Calculated properties

| crystal | symmetry | system | method | remark | volume [Å³ per atom] | experimental value |
|---|---|---|---|---|---|---|
| alpha-gallium(III) oxide | - | - | PBEsol | - | 10 | Ga2O3 (C2/m): volume = 10.44 Å³/atom (273 K, diffraction) |
| ZnCN2 | R-3m | -2.4% biaxial strain in the (11-20) plane | PBEsol | - | 10 | unstrained ZnCN2 (I-42d): volume = 13.16 Å³/atom (293 K, diffraction) |
| LuTeH | P-6m2 | - | LDA | - | 17 | - |
| Cd3TeS2 | C2 | - | optB88-vdW | - | 26 | - |
| ordered Mg0.25Cd0.5Zn0.25O | R3m | - | PBEsol | - | 14 | - |
| NbV2Ga3 | C2/m | - | r²SCAN | - | 15 | - |
| Pb3SnTe4 | C2/m | - | HSE06 | - | 34 | - |
| Y2CuAgSn | Amm2 | under an applied pressure of 4 GPa | PBEsol | - | 21 | - |
| LuLi5F8 | I-4m2 | - | optB88-vdW | - | 10 | - |
| KNa2TlBrCl3 | Pm | -3% (001) biaxial strain | SevenNet-0 (machine-learned potential) | - | 28 | - |
| rubidium silicide | P3m1 | - | rev-vdW-DF2 | - | 36 | RbSi (P-43n): volume = 34.66 Å³/atom (293 K, diffraction) |
| FeP4 | C2221 | - | HSE06 | - | 14 | volume = 14.13 Å³/atom (diffraction) |
| palladium silicide | P4/nmm | - | r²SCAN | - | 15 | Pd2Si (P-62m): volume = 13.94 Å³/atom (diffraction) |
| Mg6PbO8 | Fm-3m | - | MACE-MPA-0 (machine-learned potential) | - | 11 | - |
| ordered LiMg0.5Zn0.5 | Fm-3m | - | HSE12s | - | 17 | - |
| CuPt-ordered Ga0.5Al0.5As | R3m | -0.75% (0001) biaxial strain | r²SCAN | - | 23 | - |
| SrGeS2 | R-3m | - | PET-OMat-S (machine-learned potential) | - | 24 | - |
| PtTe5 | Cmmm | at 3 GPa | optPBE-vdW | - | 29 | - |
| K3InCl6 | R-3 | - | r²SCAN | - | 31 | K3InCl6 (P21/c): volume = 27.65 Å³/atom (295 K, diffraction) |
| herzenbergite (tin monosulfide) | - | +1.2% (010) biaxial strain | PBEsol | doubtful: it relaxed to a cell whose proportions differ from the given one's by over 8% | 24 | unstrained SnS (Pnma): volume = 24.54 Å³/atom (diffraction) |
| strontium hafnate | R-3c | - | r²SCAN | - | 14 | - |
| hexagonal Ni3Sn | - | -1.6% (10-10) biaxial strain | PBEsol | - | 12 | unstrained Ni3Sn (P63/mmc): volume = 12.89 Å³/atom (diffraction) |
| LaFeCoP2 | I-4m2 | - | MACE-MPA-0 (machine-learned potential) | - | 16 | - |
| ordered BeSnP1.5Sb0.5 | C2 | - | r²SCAN | - | 22 | - |
| SnCuGe | F-43m | - | PET-OMat-S (machine-learned potential) | - | 20 | - |
| YNaS2 | P2/m | - | PBEsol | - | 23 | YNaS2 (R-3m): volume = 22.49 Å³/atom (302 K, diffraction) |
| Pb3ZnSTe2Se | Pm | +2.4% uniaxial strain along [001] | r²SCAN | - | 32 | - |
| ZnPbF6 | R-3 | - | AM05 | - | 14 | volume = 13.86 Å³/atom (diffraction) |
| AsNbO4 | Cmc2_1 | - | HSE06 | - | 13 | - |
| WMo5 | P-3m1 | - | OFR2 | - | 16 | - |
| CdZnTe2 | Pmm2 | -2% biaxial strain in the (001) plane | LDA | - | 30 | - |
| LaRu2Zn2C | P4/mmm | - | PET-OMAD-S (machine-learned potential) | - | 15 | - |